{"formula": "Ni (001) surface", "case": "8.7 Å thick film", "xc": "revPBE", "remark": "doubtful: it includes the strain energy of another functional's geometry", "surface energy [J/m²]": 2.1, "experiment": "Ni (Fm-3m): mean surface energy = 1.9 J/m² (at high temperature, weighted wire creep)"}
{"formula": "Sn3Se2Te", "sg": "Immm", "case": "(100) surface, 4.4 Å film", "xc": "DFT-LDA", "ionization potential [eV]": 4.7}
{"formula": "monoclinic GaCsSe3 (010) surface", "sg": "P2_1/c", "case": "19.2 Å thick film", "xc": "DFT (PBEsol)", "surface energy [J/m²]": 0.1}
{"formula": "NiAsP", "sg": "Pca21", "xc": "DFT (PBEsol)", "density of states within about 0.4 eV of the Fermi level [states/eV per atom]": 0.230}
{"formula": "cubic SiGe7", "sg": "P-43m", "xc": "GFN1-xTB (tight binding)", "bulk modulus [GPa]": 69}
{"formula": "Cu (001) surface", "case": "3.6 Å thick film", "xc": "r2SCAN meta-GGA", "surface energy [J/m²]": 1.8, "experiment": "Cu (Fm-3m): mean surface energy = 1.7 J/m² (solid-vapor)"}
{"formula": "monoclinic TiHf2N2", "sg": "P2/m", "xc": "DFT (PBE)", "energy of formation [eV per atom]": -1.6}
{"formula": "rhombohedral FeNi (11-20) surface", "sg": "R-3m", "case": "6.2 Å thick film", "xc": "DFT (PBE)", "net moment [μB per atom]": 1.8}
{"formula": "PdNiGe2", "sg": "Pmn21", "case": "(100) surface, 5.3 Å film", "xc": "DFT (PBEsol)", "density of states within about 0.2 eV of the Fermi level [states/eV per atom]": 0.443}
{"formula": "Pt7Cu", "sg": "Fm-3m", "case": "neutral Pt vacancy (next to 2 Cu and 10 Pt), 32-atom cell, Pt-rich", "xc": "DFT (PBE)", "defect formation energy [eV]": 1.2}
{"formula": "SnS2", "sg": "Pa-3", "case": "(110) surface, 6.8 Å film", "xc": "DFT (PBE)", "electron affinity [eV]": 5.2, "experiment": "SnS2 (P-3m1): electron affinity = 4.16 eV (single crystal, 300 K, slight surface contamination, possible band bending, XPS and IPES)"}
{"formula": "orthorhombic GeS", "case": "2D sheet, layer count 2", "xc": "DFT-LDA", "ionization potential [eV]": 4.8, "experiment": "GeS (orthorhombic layered, Pnma): ionisation energy = 5.74 eV (XPS)"}
{"formula": "cubic YLa3Se4", "sg": "Pm-3m", "xc": "vdW-DF", "density of states within about 0.4 eV of the Fermi level [states/eV per atom]": 0.659, "highest zone-centre vibration of the computed cell [cm⁻¹]": 171.9, "energy of mixing from LaSe and YSe in the Fm-3m structure [meV/atom]": 31.02}
{"formula": "tetragonal Fe2MoTi", "sg": "P4/mmm", "xc": "WC", "net moment [μB per atom]": 0.5}
{"formula": "GaAlSb2", "sg": "Pm", "case": "neutral Sb vacancy (site 3 of 6), 24-atom cell", "xc": "DFT (PBEsol)", "mean outward shift of the defect site's first shell of neighbours [Å]": -0.265, "largest shift of a host atom [Å]": 0.797}
{"formula": "CuPt-ordered In2PAs (11-20) surface", "case": "4.2 Å thick film", "xc": "DFT (PBEsol)", "ionization potential [eV]": 5.2}